Computed values

LaGa2Ge2 in P-3m1
functional: r2SCAN
average volume per atom: 23 Å^3/atom

scheelite-type ScVO4 in I41/a, +1% biaxial strain in the (110) plane
functional: r2SCAN
average volume per atom: 10 Å^3/atom
lab value: unstrained ScVO4 (I41/amd): volume 11.72 Å³/atom (diffraction)